- HfZrGe2O8 [I-4m2]: SevenNet-l3i5 (machine-learned potential) volume per atom 12.0 Å^3/atom
- ordered AlSb₀.₂₅P₀.₂₅As₀.₅ [No. 6]: PBE+D3 volume per atom 24.3 Å^3/atom
- B1 cadmium telluride: DFT (LDA) volume per atom 26.3 Å^3/atom; vs experiment: CdTe (F-43m): volume 34.01 Å³/atom (diffraction)
- orthorhombic-I zirconia: SevenNet-l3i5 (machine-learned potential) volume per atom 12.2 Å^3/atom; vs experiment: ZrO2 (P21/c): volume 11.72 Å³/atom (diffraction)
- tetragonal perovskite barium metaplumbate: SevenNet-l3i5 (machine-learned potential) volume per atom 16.5 Å^3/atom; vs experiment: BaPbO3 (C2/m): volume 15.47 Å³/atom (diffraction)
- CsTlClI [No. 99]: PET-OMat-S+D3(BJ) (machine-learned potential) volume per atom 45.4 Å^3/atom
- yttrium gallium oxide (YGaO₃) [No. 140]: DFT-PBE volume per atom 11.3 Å^3/atom
- Cr2MnO4 [Fd-3m]: DFT-PBEsol (remark: not the ground state) volume per atom 10.7 Å^3/atom; vs experiment: volume 10.72 Å³/atom (diffraction)
- Mn2Fe3Pt3Ni4 [Pm]: PET-OMat-S (machine-learned potential) volume per atom 11.8 Å^3/atom
- thorium cobalt arsenide (ThCo₂As₂) [No. 129]: DFT-PBEsol volume per atom 15.8 Å^3/atom
- ordered PbAl₀.₅Ga₁.₅O₄ [No. 1]: SevenNet-l3i5 (machine-learned potential) volume per atom 15.5 Å^3/atom
- Ta₃SeS₃ [No. 8]: MACE-MPA-0 (machine-learned potential) volume per atom 18.1 Å^3/atom
- ordered GaP₀.₅As₀.₅ [No. 12]: MACE-MPA-0 (machine-learned potential) volume per atom 22.1 Å^3/atom
- A15 Mo₃Al [No. 223]: DFT (LDA) volume per atom 14.7 Å^3/atom
- ordered AlAs₀.₅Sb₀.₅ [No. 156]: PET-MAD-S 1.6 (machine-learned potential) volume per atom 26.2 Å^3/atom
- ordered Hf₀.₅Ti₀.₅B [No. 31]: PET-OMat-S (machine-learned potential) volume per atom 11.9 Å^3/atom